DFT results

Ni3Rh3Al2 (space group Pmmm) by HSE -> computed band-gap energy 0.00 eV
Sr$_{2}$Ta$_{2}$O$_{7}$ (space group Cmc2$_{1}$), +0.75% [010] uniaxial strain by GGA-PBEsol -> computed band-gap energy 2.87 eV [expt.: unstrained Sr2Ta2O7 (Cmcm): band gap = 4.5 eV]
ordered MgZr$_{0.5}$Ti$_{0.5}$Ni$_{2}$Bi$_{2}$ (space group I$\bar{4}$) by HSE -> computed band-gap energy 0.39 eV
Ca$_{2}$Sc$_{2}$O$_{5}$ (space group P4/mmm) by r²SCAN -> computed band-gap energy 2.77 eV
Cs$_{2}$HAuCl$_{6}$ (space group I4/mmm) by HSE -> computed band-gap energy 2.92 eV
C$_{13}$H$_{17}$Br$_{2}$N$_{5}$O$_{2}$Pt (space group P$\bar{1}$), in the C$_{13}$H$_{17}$Cl$_{2}$N$_{5}$O$_{2}$Pt lattice by HSE06+D3(BJ) -> computed band-gap energy 2.81 eV
PuGe2 (space group P6/mmm) by PBEsol+SOC (remark: not the ground state) -> computed band-gap energy 0.00 eV
RbAlPH (space group P63mc) by r²SCAN -> computed band-gap energy 2.54 eV
Ba2SrCdTe4 (space group P2/m) by HSE -> computed band-gap energy 1.57 eV
DyAuPd$_{4}$ (space group F$\bar{4}$3m) by HISS (remark: doubtful: the cell isn't fully relaxed) -> computed band-gap energy 0.00 eV
Mn2Ga2S5 (space group P-3m1), no spin by HSE -> computed band-gap energy 0.00 eV [expt.: Mn2Ga2S5 (P-3m1): band gap = 1.58 eV (powder, diffuse reflectance)]
MgIn$_{2}$HfO$_{6}$ (space group R$\bar{3}$), -1.5% [1$\bar{1}$00] uniaxial strain, lateral dimensions fixed by optB88-vdW -> computed band-gap energy 2.74 eV